First-principles data

| Compound | Symmetry | Case | Functional | Remark | Volume per atom [A^3/atom] | expt. |
|---|---|---|---|---|---|---|
| As9Cd12Cs2Rb | Cmmm, #65 | - | PBEsol | - | 26.6 | - |
| ordered AlTe0.5Se0.5 | P-6m2, #187 | - | MACE-MPA-0+D3(BJ) (machine-learned potential) | - | 27.4 | - |
| CSe2 | R-3c, #167 | pressure: 1 GPa | r²SCAN+D3(BJ) | - | 26.4 | - |
| Fe3RuTi4 | I4/mmm, #139 | pressure: 8 GPa | MACE-MPA-0 (machine-learned potential) | - | 12.9 | - |
| Hg2PbSeTe2 | P3m1, #156 | - | PBEsol | - | 35.7 | - |
| MgAl2SnO6 | P-3m1 | at 6 GPa | PET-OMat-S+D3(BJ) (machine-learned potential) | - | 10.6 | - |
| Ag3ZrSe4 | Amm2 | - | PBEsol | - | 26.2 | - |
| ordered Hf0.25Zr0.5Ti0.25Te2 | P2/m, #10 | pressure: 4 GPa | r²SCAN+D3(BJ) | - | 26.9 | - |
| Nd2FeCoO6 | P4/mmm | at 5 GPa | PBEsol | - | 10.3 | - |
| ZrTa2WC4 | C2/m | - | SOGGA11 | - | 11.5 | - |
| Ni3Pt4 | R3, #146 | ferromagnetic (0001) planes stacked antiferromagnetically | HSE06 | - | 14.1 | - |
| CoInSr | Pnma, #62 | - | OFR2 | - | 22.4 | - |
| AgHf3Mn2 | P4/mmm, #123 | pressure: 15 GPa | LDA | - | 14.8 | - |
| Mg2PN3 | Cmc21 | +1.2% biaxial strain in the (100) plane | MACE-MPA-0 (machine-learned potential) | - | 11.2 | unstrained Mg2PN3 (Cmc21): volume = 10.87 Å³/atom (diffraction) |
| O6S2Zr | P-3m1, #164 | - | LDA | - | 14.2 | - |
| SbF3 | Ama2 | - | HSE06+D3 | doubtful: two programs disagree under rev-vdW-DF2 | 16.5 | volume = 16.76 Å³/atom (diffraction) |